Simulation summary

Within GGA-PBEsol, ordered KLiSe0.5Te0.5 (space group P4mm) (+1.2% uniaxial strain along [110]) (remark: without LO-TO splitting) is found to have a highest zone-center phonon of 348 cm-1.
Within HSE, tetragonal scheelite BiVO4 (space group I41/a) (remark: without LO-TO splitting) is found to have a highest zone-center phonon of 857 cm-1. When BiVO4 (monoclinic scheelite (clinobisvanite), C2/c) is measured, the highest zone-centre phonon is 826 cm⁻¹ (powder, Raman spectroscopy).
Within r²SCAN+rVV10, Sn2Ge2SSe3 (space group Pm) (+3% biaxial strain in the (001) plane, other dimensions held) (remark: without LO-TO splitting) is found to have a highest zone-center phonon of 262 cm-1.
Within HSE, Ta2PtAl3 (space group R-3m) (remark: without LO-TO splitting) is found to have a highest zone-center phonon of 548 cm-1.
Within GGA-PBEsol, Ti3Ru (space group Immm) (+2% biaxial strain in the (001) plane, other dimensions held) (remark: without LO-TO splitting) is found to have a highest zone-center phonon of 264 cm-1.
ordered Ba2MgSb1.5As0.5 (space group Cm) was studied in PET-MAD-S 1.6 (machine-learned potential) (remark: without LO-TO splitting), where its highest zone-center phonon equals 237 cm-1.
HfV2S4Se2 (space group P-3m1) was studied in HSE06+D3(BJ) (remark: without LO-TO splitting), where its highest zone-center phonon equals 392 cm-1.
Within GGA-PBEsol, Cs2ZnF5 (space group P4/mmm) (+2% biaxial strain in the (001) plane) (remark: without LO-TO splitting) is found to have a highest zone-center phonon of 444 cm-1.
Within GGA-PBEsol, ordered CuIn0.5Ga0.5S2 (space group I-4) (remark: without LO-TO splitting) is found to have a highest zone-center phonon of 339 cm-1.
Within HSE, SrCdBiF (space group P4/nmm) (-1% uniaxial strain along [110]) (remark: without LO-TO splitting) is found to have a highest zone-center phonon of 220 cm-1.
Within BEEF-vdW, Ca3MgCu2 (space group P4/mmm) (remark: without LO-TO splitting) is found to have a highest zone-center phonon of 197 cm-1.
Within GGA-PBEsol, KCdIrH6 (space group F-43m) (remark: without LO-TO splitting) is found to have a highest zone-center phonon of 2035 cm-1.
Within r²SCAN, ScAlSi2O7 (space group C2) (on the lattice of LuAlSi2O7) (remark: without LO-TO splitting) is found to have a highest zone-center phonon of 1072 cm-1.
ZnCd2Al2S6 (space group P1) was studied in r²SCAN (remark: without LO-TO splitting), where its highest zone-center phonon equals 439 cm-1.
Within HSE, Ti3Cu (space group Pm-3n) (remark: without LO-TO splitting) is found to have a highest zone-center phonon of 309 cm-1.
Ca2MgSe3 (space group P-3m1) was studied in r²SCAN (remark: without LO-TO splitting), where its highest zone-center phonon equals 290 cm-1.
ZrGe (space group Cmcm) was studied in DFT-LDA (remark: without LO-TO splitting), where its highest zone-center phonon equals 257 cm-1.
Ba2MnZn2As2O2 (space group I4/mmm) (+1% biaxial strain in the (001) plane, other dimensions held) was studied in r²SCAN (remark: without LO-TO splitting), where its highest zone-center phonon equals 374 cm-1.
PtSiGe (space group Pmn21) was studied in GGA-PBEsol (remark: without LO-TO splitting), where its highest zone-center phonon equals 397 cm-1.
Within r²SCAN, CdZn2O3 (space group P31m) (remark: without LO-TO splitting) is found to have a highest zone-center phonon of 560 cm-1.
In7PAs6 (space group R3m) (-1% uniaxial strain along [11-20]) was studied in GGA-PBEsol (remark: without LO-TO splitting), where its highest zone-center phonon equals 310 cm-1.
Within rVV10, ordered PtS0.5Se1.25Te0.25 (space group P3m1) (+0.5% biaxial strain in the (0001) plane) (remark: without LO-TO splitting) is found to have a highest zone-center phonon of 281 cm-1.
CaMnRhP2 (space group I-4m2) was studied in r²SCAN (remark: without LO-TO splitting), where its highest zone-center phonon equals 391 cm-1.
Within HSE, WRu3 (space group P4/mmm) (remark: without LO-TO splitting) is found to have a highest zone-center phonon of 217 cm-1.
Within PET-OMat-S (machine-learned potential), BaAg2ZnSn (space group Imm2) (remark: without LO-TO splitting) is found to have a highest zone-center phonon of 152 cm-1.
CdHfF6 (space group Fm-3m) was studied in GGA-PBEsol (remark: without LO-TO splitting), where its highest zone-center phonon equals 646 cm-1.
Within GGA-PBEsol, Cs2SrF4 (space group I4/mmm) (remark: without LO-TO splitting) is found to have a highest zone-center phonon of 360 cm-1.
NaPVO4 (space group I-4) (on the lattice of NaBVO4) was studied in GGA-PBEsol (remark: without LO-TO splitting), where its highest zone-center phonon equals 1041 cm-1.
La2Ag2O5 (space group C2/m) (at 8 GPa) was studied in PET-OMAD-S (machine-learned potential) (remark: without LO-TO splitting), where its highest zone-center phonon equals 561 cm-1.
Within HISS, AgLaYAl (space group F-43m) (remark: without LO-TO splitting) is found to have a highest zone-center phonon of 215 cm-1.
ordered BCl1.5I1.5 (space group Pm) (at 4.5 GPa) was studied in PET-OMat-S+D3(BJ) (machine-learned potential) (remark: without LO-TO splitting), where its highest zone-center phonon equals 910 cm-1.
Within PET-OMAD-S (machine-learned potential), HfOsIrAl (space group F-43m) (remark: without LO-TO splitting) is found to have a highest zone-center phonon of 284 cm-1.